Computed values

| compound | space group | system | expt. | theory | remark | result |
|---|---|---|---|---|---|---|
| monoclinic SnHf3O8 | No. 3 | - | - | MACE-MPA-0 (machine-learned potential) | - | enthalpy of formation -3.2 eV per atom |
| monoclinic ordered Sr2.5Ca0.5Ag2Li | No. 12 | - | - | HSE06 | - | density of states within about 0.4 eV of the Fermi energy 0.676 states/eV per atom |
| cubic GaCuY2 | No. 225 | - | - | PBEsol | - | Debye temperature from elastic wave velocities 293.4 K |
| WNb3C4 | P-6m2 | - | - | r²SCAN+D3(BJ)-ATM | - | enthalpy of formation -0.2 eV per atom |
| trigonal Al2Ru7 | No. 164 | - | - | PBEsol | - | lowest zone-center optical phonon frequency (negative if imaginary) 81.94 cm⁻¹ |
| orthorhombic NbTa2N3 | No. 46 | - | - | PBEsol | - | mean atomic volume 11 A^3/atom |
| CdHgTl2Cl2 | P-4m2 | - | - | r²SCAN | - | highest Gamma-point phonon wavenumber of the calculated cell 109.8 cm⁻¹; excess enthalpy over a mechanical mixture of P4/nmm HgTlCl and P4/nmm CdTlCl -3.808 meV atom⁻¹ |
| orthorhombic Al3ScInSb5 | No. 44 | - | - | r²SCAN | - | lowest zone-center optical phonon frequency (negative if imaginary) 31.97 cm⁻¹ |
| rutile-type ZrO2 | P42/mnm | - | ZrO2 (P21/c): volume 11.72 Å³/atom (diffraction) | TM | - | mean atomic volume 13 A^3/atom |
| tetragonal AcCsF4 | No. 123 | +3% uniaxial strain along [001], other dimensions held | - | r²SCAN | - | lowest zone-center optical phonon frequency (negative if imaginary) 56.74 cm⁻¹; average ε∞ 2.236; n_avg (long-wavelength limit, mean over directions) 1.495; extraordinary minus ordinary refractive index -0.008 |
| monoclinic Zr6MoTi2N3 | No. 12 | -2% uniaxial strain along [010] | - | r²SCAN | - | first-shell Mo bond distance (max.) 2.071 Å; average transverse strain 0.565 % |
| triclinic Bi4MgO8 | No. 2 | -2% biaxial strain in the (001) plane | - | evGW0@r²SCAN | - | calculated energy gap 2.4 eV |
| 3R-MoS2 | No. 160 | -1.5% uniaxial strain along [11-20] | unstrained MoS2 (R3m): volume 17.73 Å³/atom (diffraction) | LDA | - | mean atomic volume 17 A^3/atom |
| stannite-type ZnCu2GeTe4 | - | -4.5% uniaxial strain along [110], other dimensions held | - | r²SCAN | - | strain energy 17.33 meV atom⁻¹; uniaxial stress (tension positive) -4.715 GPa |
| rhombohedral Li5Cl4F | No. 166 | - | - | PBEsol | - | CBM effective mass 0.85 m0 |
| trigonal InSc2N3 | No. 164 | at 8 GPa | - | GW (G₀W₀@PBE) | - | calculated min. direct gap 3.250 eV |
| hexagonal Mn3Si | No. 194 | on the lattice of Mn3Ge | unstrained Mn3Si (DO3, Fm-3m): ordered moment 1.7 μB (for Mn, B site, neutron diffraction) | r²SCAN | - | density of states within about 0.2 eV of the Fermi energy 0.689 states/eV per atom; spin polarization near EF -27.45 %; maximum spin magnetic moment on a single atom 3.563 Bohr magnetons |
| tetragonal Ru2SrGeP | No. 107 | - | - | PBEsol | - | density of states within about 0.4 eV of the Fermi energy 0.455 states/eV per atom |
| monoclinic Au5Ge | No. 12 | - | - | PET-OMat-S (machine-learned potential) | without LO-TO splitting | highest-frequency Γ mode without LO–TO splitting 123 cm⁻¹ |
| monoclinic ordered Ba0.5Sr0.25Ca0.25S | No. 10 | - | - | PET-OMAD-S (machine-learned potential) | - | G_VRH 29.53 GPa; Hill Young's modulus EH 73.56 GPa; isotropic Poisson ratio (VRH) 0.245; longitudinal wave velocity of the polycrystalline aggregate 4.722 km/s; polycrystalline shear wave velocity 2.743 km/s; Debye temperature from elastic wave velocities 298.2 K |
| CaMg5As4 | P-3m1 | - | - | HSE06 | - | mean atomic volume 22 A^3/atom |
| tetragonal Zn2TiSi | No. 123 | +2% biaxial strain in the (001) plane | - | PBEsol | - | density of states within about 0.2 eV of the Fermi energy 0.305 states/eV per atom; mean Fermi speed 6.232 10⁵ m/s; strain energy 8.672 meV atom⁻¹; mean biaxial stress (tension positive) 5.043 GPa |
| monoclinic Ru5Ge | No. 10 | - | - | PBEsol | - | mean atomic volume 14 A^3/atom |
| tetragonal BiTlF4 | No. 123 | - | - | r²SCAN | - | calculated min. direct gap 4.287 eV |